LDA run on ullmannite NiSbS, (0 0 1) surface, 8.8 Å thin film finished: vacuum work function = 4.79 eV
SevenNet-l3i5 (machine-learned potential) run on Co3Ir6Ag2Cu (space group #6) finished: bulk elastic modulus = 225 GPa
rev-vdW-DF2 run on GeBiSbTe4 (space group #160), 2D sheet, layer count 2 finished: avg. NN distance r_NN = 2.999 angstrom, geometric thickness (center to center of the outermost atoms) = 25.24 angstrom, mean interlayer distance = 14.06 angstrom
HSE06@PBE run on wurtzite AlN (space group P63mc), (10-10) surface, 8.1 Å film finished: electron affinity χ = 2.81 eV [measured: AlN (P63mc): electron affinity = 1.9 eV]
AM05 run on α-Sr2VO4 (remark: doubtful: it includes the strain energy of another functional's geometry) finished: ΔE_f = -2.93 eV per atom
PBE run on InGa6YN8 (space group #111), Co_Ga defect (site 1 of 3), substitution level 1/12 finished: lattice constant a = 4.691 angstrom, lattice parameter c = 9.446 angstrom, average distance from the dopant site to its 4 nearest neighbors = 1.986 angstrom, volume change per atom = -0.209 %
PBE run on LiGeSi (space group R3m), (11-20) surface, 9.7 Å film finished: vacuum work function = 4.26 eV
HSE06 run on spinel ZnIn2O4 (space group #227), neutral Zn_In defect, periodic cell with 28 atoms finished: calculated largest eigenvalue gap in the neighborhood of the Fermi level = 2.096 eV, calculated energy gap between occupied and unoccupied states = 0.000 eV, total spin moment per cell = 1 μB, maximum atom-resolved spin moment = 0.156 μB
PBE+D3(BJ) run on WS2 (space group #194), 2D sheet, 1L finished: calculated VBM–CBM gap = 1.93 eV [measured: WS2 (P63/mmc): optical gap = 1.98 eV (nanostructure, 1 layer, room-temperature photoluminescence)]
LDA run on MgZnAl4O8 (space group F-43m) (remark: doubtful: it includes the strain energy of another functional's geometry) finished: E_mix (ref. ZnAl2O4 and MgAl2O4, both Fd-3m) = -1.869 meV per atom
MACE-MPA-0 (machine-learned potential) run on ordered Ga0.5Al0.5N (space group #26), Hg_Ga defect, substitution level 1/8 finished: substitution energy = 4.65 eV
PET-OMat-S (machine-learned potential) run on YAlSi (space group #63) finished: ΔE_f = -0.62 eV per atom
WC run on Ga4AlP4As (space group #160), (11-20) surface, 7.8 Å thin film finished: electron affinity χ = 4.16 eV
revPBE run on RuNiGe4 (space group #166), neutral Ru_Ni defect, relative to the pure elements, supercell of 24 atoms (remark: doubtful: it includes the strain energy of another functional's geometry) finished: formation energy E_f = 0.46 eV
RPBE run on RuCo6 (space group C2/m), (100) surface, 3.9 Å film finished: total magnetic moment per atom = 1.61 μ_B/atom
PBEsol run on SrPbNiWO6 (space group #216) finished: mean atomic volume = 12.2 A^3/atom
vdW-DF-cx run on TiOBr (space group #59), 2D sheet, layer count 2 finished: DOS within ~0.2 eV of E_F = 0.508 states/eV per atom
PBE+D3 run on Cd3HgS2Se2 (space group #8), (0 1 0) surface, 8.6 Å thin film finished: valence band maximum below the vacuum level = 5.83 eV
HSEsol run on BiSbSe3 (space group #160), 2D sheet, layer count 3 finished: calculated VBM–CBM gap = 0.50 eV
PBE run on TaNbO5 (space group #8), (0 1 0) surface, 7.7 Å thin film finished: valence band maximum below the vacuum level = 6.48 eV
PBE run on CuGaTe2 (space group R-3m), (11-20) surface, 4.0 Å film finished: electron affinity χ = 3.85 eV
HSE06 run on defect chalcopyrite ZnIn2Se4, Hf_In defect (site 1 of 2), 10% Hf doping, -1% biaxial strain in the (001) plane finished: calculated largest eigenvalue gap in the neighborhood of the Fermi level = 1.692 eV, calculated energy gap between occupied and unoccupied states = 0.000 eV [measured: undoped ZnIn2Se4 (I-4): band gap = 1.82 eV]
PBE+D3(BJ) run on ordered NbS1.5Te0.5 (space group #31), 2D sheet, layer count 3 finished: calculated VBM–CBM gap = 0.00 eV
PET-OMat-S+D3(BJ) (machine-learned potential) run on Hf5GeN8 (space group #166) finished: transverse sound velocity v_t of the polycrystalline aggregate = 2.724 km/s, Debye temperature from elastic constants = 390.7 K
rSCAN run on Cd5HgS3Te3 (space group Pm), neutral Cd vacancy (site 2 of 5), 24-atom cell, from the pure elements (remark: doubtful: it includes the strain energy of another functional's geometry) finished: formation energy E_f = 2.64 eV
GLLB-SC run on ordered Sn0.5Ge0.5Se (space group #11) (remark: doubtful) finished: electron band mass = 0.23 m_e
r2SCAN run on TiMo7N8 (space group P3m1), F substituting for N (site 2 of 4), 1 in 16 finished: DOS within ~0.4 eV of E_F = 0.385 states/eV per atom
HSE06@PBE run on InAlAsSb (space group #17), (1 1 0) surface, 13.1 Å thin film finished: calculated VBM–CBM gap = 1.31 eV
r2SCAN run on ZrTe (space group #187) finished: calculated VBM–CBM gap = 0.00 eV
PBEsol run on LaSc2BiO6 (space group #25) (remark: doubtful) finished: orientationally averaged effective hole mass (harmonic average) = 1.895 m_e
PBEsol run on Ti2NbAl3 (space group #164) finished: DOS within ~0.2 eV of E_F = 0.641 states/eV per atom
PBEsol run on CO2 (space group #154), (0001) surface, 4.6 Å thin film finished: valence band maximum below the vacuum level = 9.25 eV